DFT results

Sn₂Au₂MgSr (P3̄m1, trigonal)
functional: SevenNet-0 (machine-learned potential)
remark: without LO-TO splitting
highest-frequency Γ mode without LO–TO splitting: 173 1/cm

In₂TiY₂ (Immm, orthorhombic)
functional: HSEsol
calculated band gap: 0.0 eV

In₂TlKF₄ (Pm, monoclinic)
functional: HISS+SOC
remark: doubtful: it includes the strain energy of another functional's geometry
enthalpy of mixing ΔH_mix from the Pm end members KTl₃F₄ and KIn₃F₄: -13.46 meV per atom

beta-lithium antimonide
functional: HSE06 hybrid DFT
calculated lowest direct bandgap: 3.136 eV
lab value: Li3Sb (Fm-3m): smallest direct gap = 3.1 eV (film, optical)

SrYAl4 (I-4m2)
functional: HSE06 hybrid DFT
DOS within ~0.2 eV of E_F: 0.536 states/eV per atom

BaSiSe₃ (C2/m, monoclinic)
functional: SevenNet-0+D3(BJ) (machine-learned potential)
softest optical mode frequency at q = 0 (negative if unstable): 34.64 1/cm

PbHfSe₃Te (P3m1, trigonal)
functional: r2SCAN+rVV10
V/N: 28 Å^3/atom

AlScYAg (F4̄3m, cubic)
functional: rSCAN
formation energy: -0.4 eV atom⁻¹

AlIn₃N₄ (R3m, rhombohedral)
functional: DFT-LDA
calculated band gap: 0.2 eV

tau-MnAl (P4/mmm), -1% uniaxial strain along [100]
functional: HSE06 hybrid DFT
remark: doubtful
V/N: 15 Å^3/atom

B20 AlPd, +2% biaxial strain in the (001) plane, other dimensions held
functional: DFT (PBEsol)
DOS within ~0.2 eV of E_F: 0.274 states/eV per atom
strain energy E_s: 12.74 meV per atom
average in-plane stress (tensile positive): 6.784 GPa

paraelectric barium monoaluminate
functional: HSE06+BSE
binding energy E_b of the lowest-energy direct exciton: 0.876 eV
refractive index at 589 nm including excitonic effects: 1.747
lab value: BaAl2O4 (P63): refractive index = 1.683 (at 589 nm)

BiTl₂Ag₃O₆ (C2/m, monoclinic), +1.6% biaxial strain in the (100) plane
functional: DFT (PBEsol)
remark: without LO-TO splitting
highest-frequency Γ mode without LO–TO splitting: 519 1/cm

SrCaNCl (R-3m)
functional: PET-MAD-S 1.6 (machine-learned potential)
formation energy: -1.8 eV atom⁻¹

stannite copper zinc silicon selenide
functional: r2SCAN meta-GGA
formation energy: -0.5 eV atom⁻¹

SnCdAgNaS₄ (I4̄, tetragonal)
functional: BLYP
V/N: 28 Å^3/atom